Simulation summary

When Sb2O3 (P21/c) (-3.6% biaxial strain in the (010) plane) is calculated with r2SCAN+D3(BJ) (remark: doubtful: it relaxed to a cell whose proportions differ from the given one's by over 8%; without LO-TO splitting), the maximum zone-center phonon frequency (no LO-TO splitting) is 709 cm⁻¹. In the lab, unstrained Sb2O3 (Pccn) shows a highest zone-centre phonon of 683 cm⁻¹ (by Raman scattering). We ran r2SCAN meta-GGA on Sc₄AsP₂Te (Cmmm) (remark: without LO-TO splitting) and found that its maximum zone-center phonon frequency (no LO-TO splitting) is 300 cm⁻¹. When Sr₂Ni₂Si₅Ge (Amm2) (at 4 GPa) is calculated with r2SCAN meta-GGA (remark: without LO-TO splitting), the maximum zone-center phonon frequency (no LO-TO splitting) is 369 cm⁻¹. When PbF₃ (Fm3̄m) (on the lattice of SnF3) is calculated with DFT (PBEsol) (remark: without LO-TO splitting), the maximum zone-center phonon frequency (no LO-TO splitting) is 506 cm⁻¹. When ordered Sn₀.₆₂₅Ge₀.₃₇₅ (P1) is calculated with DFT (PBEsol) (remark: without LO-TO splitting), the maximum zone-center phonon frequency (no LO-TO splitting) is 227 cm⁻¹. When K2Ag2ThS4 (C2/m) is calculated with HSE06 hybrid DFT (remark: without LO-TO splitting), the maximum zone-center phonon frequency (no LO-TO splitting) is 286 cm⁻¹. We ran DFT (PBEsol) on LuScNb₂O₈ (I4̄m2) (remark: without LO-TO splitting) and found that its maximum zone-center phonon frequency (no LO-TO splitting) is 923 cm⁻¹. We ran HSEsol on SrCuP (P6₃/mmc) (remark: without LO-TO splitting) and found that its maximum zone-center phonon frequency (no LO-TO splitting) is 275 cm⁻¹. We ran DFT (PBEsol) on Mg₂B (P3̄m1) (remark: without LO-TO splitting) and found that its maximum zone-center phonon frequency (no LO-TO splitting) is 760 cm⁻¹. We ran DFT (PBEsol) on Ta₃Pd (Pm3̄n) (remark: without LO-TO splitting) and found that its maximum zone-center phonon frequency (no LO-TO splitting) is 243 cm⁻¹. When Al₆TeO₁₂ (R3̄) is calculated with HSE06 hybrid DFT (remark: without LO-TO splitting), the maximum zone-center phonon frequency (no LO-TO splitting) is 829 cm⁻¹. We ran MACE-MPA-0 (machine-learned potential) on K₃EuBi₂S₆ (C2/m) (remark: without LO-TO splitting) and found that its maximum zone-center phonon frequency (no LO-TO splitting) is 221 cm⁻¹.